## Mn4O7 (P-1)
r2SCAN results
volume: 10.0 Å³ per atom

## ZrIrSi (zirconium iridium silicide) (Pnma)
r2SCAN results
volume: 16.0 Å³ per atom

## intermetallic Lu₅NiPb₃ (P6₃/mcm)
r2SCAN results
volume: 25.0 Å³ per atom

## Cu₂ZnSiSe₂S₂ (C2)
r2SCAN+rVV10 results
volume: 19.2 Å³ per atom

## Lu₂HgO₄ (lutetium mercury oxide) (C2/m)
r2SCAN results
volume: 14.0 Å³ per atom

## intermetallic Ti₃In (I4/mmm), without spin polarization
r2SCAN results
volume: 18.0 Å³ per atom

## Cu₅O₂(PO₄)₂ (P1̄)
r2SCAN+U results
volume: 11.1 Å³ per atom
measured: volume = 11.35 Å³/atom (diffraction)

## Nd3Te4 (I-43d)
r2SCAN results
volume: 31.2 Å³ per atom
measured: volume = 29.95 Å³/atom (diffraction)